First-principles data

| formula | space group | case | theory | remark | result | measured |
|---|---|---|---|---|---|---|
| CaAl2O4 (calcium monoaluminate) | P21/m | - | PBE0 | - | V/N 10 Å^3/atom | CaAl2O4 (P21/c): volume = 12.73 Å³/atom (diffraction) |
| AgAlTe2 (silver aluminum ditelluride) | P-4m2 | - | DFT-PBEsol | without LO-TO splitting | maximum zone-center phonon frequency (no LO-TO splitting) 340 cm⁻¹ | - |
| Ba2CoAl | R3m | - | vdW-DF-cx | - | V/N 32 Å^3/atom | - |
| FePt2Ni | P4/mmm | - | r²SCAN+rVV10 | - | net spin moment 1.3 Bohr magnetons per atom | - |
| chalcopyrite magnesium silicon arsenide | - | -1% biaxial strain in the (110) plane | DFT (r2SCAN) | - | V/N 23 Å^3/atom | - |
| CdIn2SnO6 | R-3 | - | PBEsol+D3 | - | electron band mass 0.16 m0 | - |
| IrPdCuGa | F-43m | - | DFT-PBEsol | - | compression modulus 220 GPa | - |
| HfZrN2O | I4mm | +0.5% uniaxial strain along [110] | DFT (r2SCAN) | - | theoretical band gap 2.1 eV | - |
| Si4GeSn3 | R3m | -2% biaxial strain in the (0001) plane | hybrid DFT (HSE06) | - | V/N 25 Å^3/atom | - |
| Na2MgZnAs2 | P-4m2 | - | PET-OMat-S (machine-learned potential) | without LO-TO splitting | maximum zone-center phonon frequency (no LO-TO splitting) 271 cm⁻¹ | - |
| Hg4S3Te | Pmn21 | - | DFT (r2SCAN) | - | V/N 28 Å^3/atom | - |
| Ta2NiAl3 | P63/mmc | at 20 GPa | DFT (r2SCAN) | - | length of lattice vector a 4.930 Å; c lattice constant 7.587 Å; ρ 10.43 g/cm^3; average nearest-neighbour interatomic distance 2.508 Å; minimum distance from Ta to its nearest neighbors 2.767 Å; longest Ta–X distance (X = first-shell neighbor) 3.026 Å | - |
| IrPt3 | I4/mmm | - | DFT-PBEsol | - | resistivity–mean free path product in the basal plane 4.216 10⁻¹⁶ Ω m²; out-of-plane (c-axis) ρλ product 5.330 10⁻¹⁶ Ω m² | - |
| M'-yttrium orthotantalate | - | +2% biaxial strain in the (100) plane, other dimensions held | HSE06+BSE | - | exciton binding energy (lowest direct state) 1.113 eV; BSE refractive index at 589 nm 2.176 | - |
| L12 MnNi3 | Pm-3m | +1% uniaxial strain along [110] | hybrid DFT (HSE06) | - | V/N 12 Å^3/atom | unstrained MnNi3 (Pm-3m): volume = 11.60 Å³/atom (diffraction) |
| Na2HgSnSSe3 | Cm | - | DFT (r2SCAN) | - | Hill shear modulus 6.16 GPa; Young's modulus (Voigt–Reuss–Hill average) 17.31 GPa; Poisson's ratio νH in the Hill approximation 0.404; aggregate compressional wave velocity VP 2.945 km s⁻¹; polycrystalline transverse sound velocity 1.180 km s⁻¹ | - |